{"formula": "ZnSr₃N", "sg": "R-3m", "case": "Al-for-Zn substitution (AlZn), 1 out of 7", "xc": "r2SCAN meta-GGA", "a-axis length [Å]": 7.407, "lattice constant c [Å]": 9.081, "mean dopant-site bond length (CN = 12) [Å]": 3.683, "ΔV/V (per-atom volumes) [%]": 0.226}
{"formula": "Pd₂CsF₅", "sg": "C2/c", "xc": "r2SCAN meta-GGA", "a-axis length [Å]": 10.14, "cell parameter along the b axis [Å]": 11.19, "lattice constant c [Å]": 6.202}
{"formula": "Al₃AuPt₂Zr₃", "sg": "P31m", "xc": "r2SCAN meta-GGA", "a-axis length [Å]": 6.844, "lattice constant c [Å]": 4.002}
{"formula": "anorpiment (arsenious sulfide)", "sg": "P-1", "xc": "r2SCAN+D3(BJ)", "a-axis length [Å]": 5.769, "cell parameter along the b axis [Å]": 8.783, "lattice constant c [Å]": 10.26, "observed": "a = 5.758, b = 8.717, c = 10.268 Å (single crystal, single-crystal X-ray diffraction, on the paper's own axes)"}
{"formula": "SiO₂ (silicon(IV) oxide)", "sg": "C2/m", "case": "Se-for-O substitution (SeO) (site 2 of 8), 1 out of 24", "xc": "HSE06 hybrid DFT", "a-axis length [Å]": 10.77, "cell parameter along the b axis [Å]": 14.95, "lattice constant c [Å]": 8.809, "mean dopant-site bond length (CN = 2) [Å]": 2.242, "ΔV/V (per-atom volumes) [%]": 1.576}
{"formula": "Mn₂LaSr₂O₇", "sg": "I4mm", "xc": "r2SCAN meta-GGA", "a-axis length [Å]": 3.861, "lattice constant c [Å]": 20.03}
{"formula": "gamma-Ti3O5", "sg": "C2/c", "case": "Si substituting for O (site 1 of 3), 1 in 20", "xc": "r2SCAN meta-GGA", "a-axis length [Å]": 10.04, "cell parameter along the b axis [Å]": 5.176, "lattice constant c [Å]": 7.384, "mean dopant-site bond length (CN = 4) [Å]": 2.378, "ΔV/V (per-atom volumes) [%]": 4.376}
{"formula": "Y2Pt2Pd4B", "sg": "I4/mmm", "xc": "r2SCAN meta-GGA", "a-axis length [Å]": 5.913, "lattice constant c [Å]": 8.359}
{"formula": "Sn₂GeSe₃", "sg": "P3m1", "xc": "DFT (PBEsol)", "a-axis length [Å]": 4.108, "lattice constant c [Å]": 10.14}
{"formula": "ordered YSc₀.₅In₀.₅N₂", "sg": "C2/m", "xc": "r2SCAN meta-GGA", "a-axis length [Å]": 22.01, "cell parameter along the b axis [Å]": 3.364, "lattice constant c [Å]": 5.795}
{"formula": "monoclinic tungstia", "sg": "P2₁/c", "case": "Pd-for-W substitution (PdW) (site 1 of 2), 1 out of 8", "xc": "DFT (PBEsol)", "a-axis length [Å]": 7.552, "cell parameter along the b axis [Å]": 7.605, "lattice constant c [Å]": 10.71, "mean dopant-site bond length (CN = 6) [Å]": 1.941, "ΔV/V (per-atom volumes) [%]": -0.398}
{"formula": "MgCu4Sn-type Ni₄LaMg", "case": "Cd-for-Mg substitution (CdMg), 1 out of 4", "xc": "r2SCAN meta-GGA", "a-axis length [Å]": 7.088, "mean dopant-site bond length (CN = 16) [Å]": 2.983, "ΔV/V (per-atom volumes) [%]": 0.565}